compound & space group & system & theory & remark & result & experiment \\
\hline
La$_{3}$SbN$_{2}$ & C2/m & - & r²SCAN & - & energy of formation -1.3 eV per atom & - \\
SnPd$_{2}$Se$_{3}$ & P$\bar{3}$m1 & - & r²SCAN & - & shear modulus 17 GPa; Young's modulus 47 GPa & - \\
La2W3O12 & C2/c & - & r²SCAN & - & bulk modulus 63 GPa & bulk modulus = 63.4 GPa (powder, diamond-anvil-cell XRD to 6 GPa) \\
spinel cadmium thioaluminate(311) surface & - & - & r²SCAN & - & surface energy 0.6 J/m² & - \\
Ce$_{3}$SbSe$_{2}$ & P$\bar{3}$m1 & - & r²SCAN & - & volume 30 Å³ per atom & - \\
BiGeTe3 & R-3 & - & r2SCAN+D4 & - & bulk modulus 21 GPa & - \\
SnLa$_{2}$Te & C2/c & - & HSE & - & volume 35 Å³ per atom & - \\
ordered Sr$_{0.75}$Ca$_{0.25}$O & Imm2 & temperature: 300, mass of: Sr, mass: 24.3 & Boltzmann equation in r2SCAN, with Sr's mass set to 24.3 & - & share of the lattice thermal conductivity that is tunnelling between modes at 300 K by the Boltzmann equation in r2SCAN, with one element's mass changed 3.00 %; share of the heat-carrying phonons' scattering that is by four-phonon collisions at 300 K by the Boltzmann equation in r2SCAN, with one element's mass changed 9.0 %; free path beyond which half of the heat is carried at 300 K by the Boltzmann equation in r2SCAN, with one element's mass changed 53.3 nm; lattice thermal conductivity along a at 300 K by the Boltzmann equation in r2SCAN, with one element's mass changed 15.81 W/(m K); lattice thermal conductivity along b at 300 K by the Boltzmann equation in r2SCAN, with one element's mass changed 25.00 W/(m K); lattice thermal conductivity along c at 300 K by the Boltzmann equation in r2SCAN, with one element's mass changed 14.61 W/(m K) & - \\
Zn2Mn2Nb2O9 & P-3c1 & - & r²SCAN & - & energy of formation -2.3 eV per atom & - \\
SNAS (NbAl$_{3}$Sr$_{3}$Si$_{2}$O$_{14}$) & - & - & r²SCAN & - & density 4.05 g/cm³; energy above competing phases -3 meV/atom; cohesive energy 6.40 eV/atom & - \\
HgBe3Te4 & P-43m & - & r²SCAN & - & lattice thermal conductivity in its best direction at 300 K by the Boltzmann equation in r2SCAN 6.60 W/(m K); rise in the lattice thermal conductivity in r2SCAN at 300 K with one isotope of each element 4.0 % & - \\
Zn2HfO4 & P4122 & - & B3LYP & without LO-TO splitting & top optical phonon 678 cm⁻¹ & - \\
AuSbSe & Pca21 & - & strained cells' stresses (r2SCAN+D4) & - & longitudinal modulus, as AMSET was given it 55 GPa & - \\
Sr2ThO4 & Pbam & - & r²SCAN & - & shear modulus 50 GPa; Young's modulus 128 GPa & - \\
ScTaC & Pmmn & - & r²SCAN & - & energy of formation -0.6 eV per atom & - \\
zircon-type BVO & - & - & r²SCAN & - & electronic permittivity by r2SCAN 5.33 & - \\